Simulation summary

At the SevenNet-l3i5 (machine-learned potential) level, SiW [Pm-3m] shows an average volume per atom of 14 Å3/atom.
According to PBEsol, CHfRuW [P-6m2] (remark: without LO-TO splitting) has a highest phonon wavenumber at q = 0 (without LO–TO splitting) of 662 1/cm.
According to PBEsol, Al3P2Sb [I-4m2] (+1.6% biaxial strain in the (001) plane) has a hole effective mass (harmonic mean over directions) of 0.269 m_e, an E(ε) − E(0) of 3.742 meV/atom and an average in-plane stress (σxx + σyy)/2 (tensile > 0) of 1.620 GPa.
Experiment gives LiPS4Zn (I-4) at ambient pressure a = 5.738, c = 8.914 Å (diffraction). At the PBEsol level, LiPS4Zn [I-4] (at 4.5 GPa) shows an a of 5.483 angstrom, a c lattice constant of 8.655 angstrom, a density of 2.955 g/cm³, a mean nearest-neighbour (NN) spacing of 2.111 angstrom, a minimum first-shell coordination distance d_min of S of 2.039 angstrom and a longest S–neighbour distance in the first coordination sphere of 2.305 angstrom.
According to PBE, ordered Sc0.5Ga0.5N [P3m1] has an average electron effective mass of 0.21 m_e.
In the lab, GaN (P63mc) shows a Debye temperature of 592 K (calorimetric, T→0 limit from published cryogenic heat capacities). At the PBEsol level, wurtzite GaN shows a Debye temperature from elastic constants of 615.5 K.
At the PET-OMat-S (machine-learned potential) level, cubic Laves phase Rh2Sr shows an average volume per atom of 19 Å3/atom.
When C (graphite, P63/mmc) at ambient pressure is measured, the band gap is 0.0 eV (0 K). According to rev-vdW-DF2, graphite (C) [P6_3/mmc] (at 8 GPa) has a calculated E_gap of 0.0 eV.
In experiments on AuLi2Sn (F-43m), the volume is 16.68 Å³/atom (diffraction). At the PBEsol level, AuLi2Sn [F-43m] shows an average volume per atom of 17 Å3/atom.
At the GW (G0W0 from PBEsol) level, rhombohedral GeTe (at 4.5 GPa) (remark: doubtful: the gap is so narrow that the bands may be crossed or inverted) shows a calculated minimum direct energy gap of 0.094 eV.
Experiment gives Ir (Fm-3m) a product of resistivity and mean free path of 3.8 10⁻¹⁶ Ω m² (film, 295 K, by Fuchs' model, Fuchs-Sondheimer fit of resistivity against thickness). According to rev-vdW-DF2, fcc Ir [Fm-3m] has a DOS near EF (about ±0.2 eV) of 0.948 states/eV per atom, an average vF of 7.676 10⁵ m/s, an intraband plasma frequency ωp (isotropic average) of 10.48 eV and a direction-averaged ρλ of 3.717 10⁻¹⁶ Ω m².
According to PBEsol, ScAlN2 [R-3m] has an elastic tensor component C33 of 512.6 GPa, an elastic tensor component C44 of 147.5 GPa, a ν (Hill average) of 0.215, a speed of sound (longitudinal, polycrystalline) of 10.29 km s⁻¹, a transverse sound velocity vt of the polycrystalline aggregate of 6.200 km s⁻¹ and a Debye temperature from elastic constants of 956.5 K.